ThCr2Si2-type Rh₂BaAs₂, Si_As defect, 1 of 10 replaced / r2SCAN / lattice constant a 4.056 Å / lattice constant c 12.99 Å / mean distance from the doped site to its 4 nearest neighbours 2.353 Å / change in volume per atom -0.195 %
MnP-type nickel monosilicide / PBE / lattice constant a 5.198 Å / lattice constant b 3.338 Å / lattice constant c 5.637 Å / density 5.893 g/cm³ / mean distance to the nearest neighbour 2.288 Å / shortest distance between two atoms 2.288 Å; vs measured: a = 5.15, b = 3.35, c = 5.6 Å (powder, X-ray diffraction, on the paper's own axes), density = 5.92 g/cm³